Calculated properties

According to r²SCAN, the point defect Mo_W^0 in NbWMo2 (space group P4/mmm) (32-atom cell, from the pure elements) has a defect formation energy of 0.05 eV.
At the HSE06 level, the (100) surface of MgZrSn (space group P4/nmm) (10.2 Å film) shows a calculated electronic band gap of 0.00 eV.
At the MACE-MPA-0 (machine-learned potential) level, SrTiO3 (space group R-3) shows a volume of 13.6 Å^3/atom. Experiment gives SrTiO3 (Pm-3m) a volume of 11.91 Å³/atom (diffraction).
According to mTASK, PbSb2O6-type CaSb2O6 (space group P-31m) has an effective mass of electrons of 0.53 m_0.
According to TM, the point defect Cr_Ca in powellite (CaMoO4) (1 in 4) has a calculated energy separation between the highest filled and lowest empty states of 0.538 eV.
At the HSE06 level, a (100) thin film of BaMgAsF (about 11 Å thick (on the ordered crystal's own axes), with Sb for the outermost As) shows a conduction band minimum below the vacuum level of 2.51 eV.
According to LDA, ordered Hf0.2Zr0.8Se2 (space group C2/m) has a calculated largest E_g near the Fermi energy of 0.262 eV and a calculated energy separation between the highest filled and lowest empty states of 0.262 eV.
According to HSE06, the point defect V_Ga^0 (site 6 of 6) in Ga6As5Sb (space group Pm) (48-atom cell, from the pure elements) (remark: doubtful: it includes the strain energy of another functional's geometry) has a defect formation energy of 3.76 eV.
At the r²SCAN+SOC level, the (10-10) facet of Sr2Au3Al6 (space group P-62m) (20.6 Å film) shows a work function Φ of 3.17 eV.
According to HSE06, Ge2SbPTe6 (space group Pm) has a calculated electronic band gap of 0.00 eV.
According to rMS-RPBEl, the (100) facet of CaPd2PAs (space group I4mm) (8.4 Å film) (remark: doubtful: it includes the strain energy of another functional's geometry) has a surface energy of 0.80 J/m².
At the r²SCAN+D3(BJ) level, the point defect Ta_Hf in Y2HfO5 (space group C2/c) (1 in 4) shows a total magnetic moment per cell of 1 Bohr magnetons and a maximum spin magnetic moment on a single atom of 0.403 Bohr magnetons.